Computed values

CdZnSe<sub>2</sub> [P-4m2, #115], +2% isotropic strain within the (001) plane by HSE06@PBE → calculated energy gap 1.6 eV; vs expt.: unstrained CdZnSe2 (alloy, F-43m): band gap 2.1 eV (experimental value quoted from Adachi's 2009 compilation)
In<sub>2</sub>PAs [P-4m2, #115], (110) biaxial strain, ε<sub>∥</sub> = +2%, ε<sub>⊥</sub> = 0 by PW91 → calculated energy gap 0.0 eV